Crystal  Space group  System  Theory  Remark  Volume [Å³ per atom]  observed
tetragonal MnPt  P4/mmm, No. 123  -  DFT (PBEsol)  not the ground state  14.4  volume 14.66 Å³/atom (diffraction)
Ti3C2Si  P63/mmc  -  DFT (PBEsol)  -  11.7  volume 12.06 Å³/atom (diffraction)
Zn2SSe  Ima2  -  Stillinger-Weber (force field)  -  21.5  -
SnSb2Te4  I-4m2  -3% uniaxial strain along [001]  DFT (PBEsol)  -  31.7  unstrained SnSb2Te4 (R-3m): volume 31.94 Å³/atom (diffraction)
tetragonal MgSnO2  P4mm, No. 99  -  PBE+D3(BJ)  -  17.0  -
tetragonal ScSi2TaO8  I-4m2, No. 119  +1% axial strain in the [001] direction  MACE-MPA-0+D3(BJ) (machine-learned potential)  -  10.6  -
chalcopyrite AgAlSe2  -  -4.5% (100) biaxial strain  r2SCAN meta-GGA  -  23.7  unstrained AgAlSe2 (I-42d): volume 23.83 Å³/atom (diffraction)
hexagonal InAlN2  P-6m2, No. 187  -  DFT (PBE)  -  13.0  -
ScPb2NbO6  Amm2  +1% biaxial strain in the (001) plane  DFT (PBEsol)  -  13.9  -
orthorhombic Ga4NPAs2  Pmm2, No. 25  -  GFN1-xTB (tight binding)  doubtful: it relaxed to a cell whose proportions differ from the given one's by over 8%  26.4  -
rhombohedral PbHgSeTe  R3m, No. 160  at p = 1 GPa  r2SCAN meta-GGA  -  28.4  -
Pt2SSe3  P1  -  optB88-vdW  doubtful: it relaxed to a cell whose proportions differ from the given one's by over 8%  21.3  -
Ni2AgCu3  Pm  -  DFT-LDA  -  11.5  -
corundum-type In2O3  R-3c, No. 167  -  DFT (PBE)  -  13.3  volume 12.61 Å³/atom (diffraction)
Sc2RuFeO6  C2/m  -  r2SCAN meta-GGA  -  11.9  -
ZrSnS4  P-3m1  -  DFT-LDA  -  21.1  -